{"compound": "rhombohedral Ge3C", "space_group": "R3m", "system": "-2.25% uniaxial strain along [11-20]", "method": "DFT (PBEsol)", "room-temperature resistivity [μΩ-cm]": 52.2}
{"compound": "half-Heusler NbIrSn", "system": "+1.6% biaxial strain in the (001) plane, other dimensions held", "method": "r2SCAN meta-GGA", "nearest-neighbor distance averaged over all atoms [Å]": 2.715, "shortest Nb nearest-neighbour distance [Å]": 2.715, "first-shell Nb bond distance (max.) [Å]": 2.715}
{"compound": "cubic ZrRuAl2", "space_group": "F-43m", "method": "HSE06 hybrid DFT", "calculated minimum direct band gap [eV]": 0.638}
{"compound": "tetragonal Ag2CdSnTe4", "space_group": "I-42m", "method": "DFT-LDA", "remark": "doubtful: it includes the strain energy of another functional's geometry", "formation enthalpy [eV atom⁻¹]": -0.11}
{"compound": "cubic Ca2ScAuO6", "space_group": "Fm-3m", "method": "r2SCAN meta-GGA", "minimum optical phonon frequency ω_min at the Γ point (imaginary modes negative) [cm^-1]": -229.6, "average ε_∞": 5.248, "long-wavelength index of refraction (isotropic average)": 2.291, "Δn (n_e − n_o)": 0.000}
{"compound": "CdHgTe2", "space_group": "P-4m2", "system": "4 + 4 superlattice", "method": "GW (G₀W₀@r²SCAN)", "calculated band gap [eV]": 0.46}
{"compound": "InAl4P5", "space_group": "R3m", "method": "r²SCAN+SOC", "formation enthalpy [eV atom⁻¹]": -0.65}
{"compound": "rhombohedral Sn3PO4F3", "space_group": "R3", "observed": "a = 11.854, c = 4.627 Å (single crystal, 295 K, single-crystal X-ray diffraction)", "method": "r2SCAN meta-GGA", "lattice constant a [Å]": 11.96, "unit-cell parameter c [Å]": 4.641, "ρ [g cm⁻³]": 4.406, "nearest-neighbor distance averaged over all atoms [Å]": 1.834}
{"compound": "monoclinic Cu2HgSiSTeSe2", "space_group": "Cm", "method": "r²SCAN+D3(BJ)", "remark": "doubtful: it includes the strain energy of another functional's geometry", "mixing enthalpy with respect to Cm Cu2HgSiSSe3 and Cm Cu2HgSiSTe3 [meV/atom]": 5.138}
{"compound": "Ir5GaAl4", "space_group": "P4/mmm", "method": "HSE06 hybrid DFT", "N(E) within ~0.2 eV of E_F [states/eV per atom]": 0.172}
{"compound": "orthorhombic SnGe4", "space_group": "Imma", "system": "+1.2% biaxial strain in the (100) plane", "method": "DFT (PBEsol)", "minimum optical phonon frequency ω_min at the Γ point (imaginary modes negative) [cm^-1]": 46.50}
{"compound": "TiMn3Au8", "space_group": "Immm", "method": "r2SCAN meta-GGA", "atomic volume [Å³ per atom]": 16.8}
{"compound": "IrGaGe", "space_group": "F-43m", "system": "on the lattice of CoGaGe", "method": "vdW-DF3-opt2", "N(E) within ~0.2 eV of E_F [states/eV per atom]": 0.489, "average v_F [10⁵ m/s]": 8.165}
{"compound": "rock-salt CaO", "space_group": "Fm-3m", "system": "+1.6% biaxial strain in the (111) plane", "observed": "unstrained CaO (Fm-3m): static permittivity 11.1 (infrared dielectric response)", "method": "N12", "static ε_r": 17.8}
{"compound": "TiNbMoZn", "space_group": "P4mm", "system": "-3% uniaxial strain along [001]", "method": "r2SCAN meta-GGA", "⟨ε_⊥⟩ [%]": 0.843}
{"compound": "CuYGe", "space_group": "P63mc", "system": "on the lattice of CuYSn", "method": "PET-OMAD-S (machine-learned potential)", "minimum optical phonon frequency ω_min at the Γ point (imaginary modes negative) [cm^-1]": 70.00}